First-principles data

Crystal	Space group	Case	measured	Method	Remark	Result
K3NbO8	I-42m	-	highest zone-centre phonon = 840 cm⁻¹ (powder, room-temperature Raman)	DFT-r2SCAN	without LO-TO splitting	highest-frequency Γ mode without LO–TO splitting 912 1/cm
CdI2-type HfSe2	-	-3% biaxial strain in the (0001) plane	-	MACE-MPA-0+D3(BJ) (machine-learned potential)	-	total energy per atom referenced to zero strain 18.07 meV/atom; mean in-plane stress (negative in compression) -4.286 GPa
β-ClHfN	-	+0.5% biaxial strain in the (0001) plane	-	PBE+D3(BJ)	-	V/N 17.0 Å³ per atom
HfIr2NbO8	C2/m	-	-	SevenNet-0 (machine-learned potential)	without LO-TO splitting	highest-frequency Γ mode without LO–TO splitting 674 1/cm